First-principles data

Formula, Space group, Case, Theory, Remark, Mean atomic volume [Å³ per atom], experiment
Tl2SCl6, Fm-3m, -, r2SCAN, -, 26, -
In4As2NP, Cm, pressure: 2 GPa, PET-MAD-S 1.6 (machine-learned potential), -, 23, -
In3Zn2AlPt3Ba3, Cm, -, SG4, -, 26, -
InSb, I4/m, -, MACE-MPA-0 (machine-learned potential), -, 29, InSb (F-43m): volume = 33.85 Å³/atom (diffraction)
zinc-blende Si0.5Ge0.5, F-43m, -1% equibiaxial strain in (110), LDA, -, 21, -
3R-MoS2, -, -1% [1-100] uniaxial strain, rVV10, -, 18, unstrained MoS2 (R3m): volume = 17.68 Å³/atom (diffraction)
Cu2Ti, P6/mmm, -, SOGGA11, -, 14, -
MnSr2O4, I4/mmm, -, HSE06, not the ground state, 13, volume = 12.80 Å³/atom (diffraction)
Sc4AsSb2Bi, P2/m, -3.6% equibiaxial strain in (001), r2SCAN, -, 24, -
TiRh2In, Fm-3m, -, TM, -, 15, -
ScGd3O, Pm-3m, pressure: 1.5 GPa, SevenNet-0 (machine-learned potential), not the ground state, 23, -
TaRbF6, Fm-3m, +2% [111] uniaxial strain, PET-MAD-S 1.6+D3(BJ) (machine-learned potential), -, 26, -
cubic BiAgCs2Br6, -, -, HSE06, -, 37, -
MnFeCaP2, I-4m2, -, r2SCAN, -, 15, -
AgNa3Cl3Br, Pm-3m, -, r²SCAN0, -, 23, -
SnHf2S4Se2, Cm, -, r²SCAN+D3(BJ), -, 24, -
Zn2Hg2MgSe5, I-4m2, -, vdW-DF3-opt2, -, 26, -
HgBe3STe3, Amm2, -, r2SCAN, -, 23, -
Pt2Ti, Immm, -, PBEsol, -, 15, -
In2AlP3, P6_322, -, HSE06, -, 19, -
SnCd4Se5, I4/mmm, -2% [110] uniaxial strain, HSE06, -, 24, -
B2NP, R3m, +1.5% biaxial strain in the (10-10) plane, SevenNet-l3i5 (machine-learned potential), -, 8, -
Al3Rh2Nb, P4/mmm, -, PBEsol, -, 14, -
delta′-Ti2N, I4_1/amd, -, r2SCAN, -, 13, volume = 12.58 Å³/atom (diffraction)